Computed values

1. CdMgSi₂As₄ (I4̄, No. 82): HSE06 (remark: without LO-TO splitting) highest zone-center phonon frequency 401 cm⁻¹
2. AlCo₃Nb₂ (Cmmm, No. 65): r²SCAN density of states within about 0.2 eV of the Fermi level 0.936 states/eV per atom
3. Al₂B₅N₄As₃ (Imm2, No. 44): r2SCAN+rVV10 lattice constant a 2.619 Å, lattice constant b 2.909 Å, lattice constant c 43.56 Å, density 3.891 g/cm³, mean distance to the nearest neighbour 1.735 Å
4. 1T-niobium diselenide (P3̄m1, No. 164), +2.4% uniaxial strain along [11-20]: HSE06+D3(BJ) calculated band gap 0.00 eV [experiment: unstrained NbSe2 (P63/mmc): band gap = 0 eV (a metal, no gap)]
5. BiVF6 (Fm-3m): r²SCAN net magnetic moment 0.25 μB per atom
6. CsNa2Bi (R3m): HSE06 calculated smallest direct gap 0.333 eV
7. Sn₃Ba₈GeP₈ (P1, No. 1), -1.6% biaxial strain in the (001) plane: HSEsol calculated smallest direct gap 0.817 eV
8. CoOF (P41212), spins up-up-down-down: r²SCAN (remark: doubtful: so small a gap may close between the k-points) calculated band gap 0.06 eV
9. BaCaAl2O5 (Cm), on the lattice of SrCaAl2O5: PBEsol onset of strong absorption (10 per μm) 4.197 eV, reflectance at 589 nm 12.07 %, refractive index at 589 nm 2.065, extinction coefficient at 589 nm 0.000, refractive index at 193 nm 2.500, extinction coefficient at 193 nm 0.489
10. GaIn₄As₅ (I4̄, No. 82): PET-OMat-S (machine-learned potential) volume 28.4 Å³ per atom
11. SnIn₄Se₄ (Pa3̄, No. 205): BEEF-vdW formation energy -0.47 eV per atom
12. KS₃ (C2, No. 5): r²SCAN formation energy -0.61 eV per atom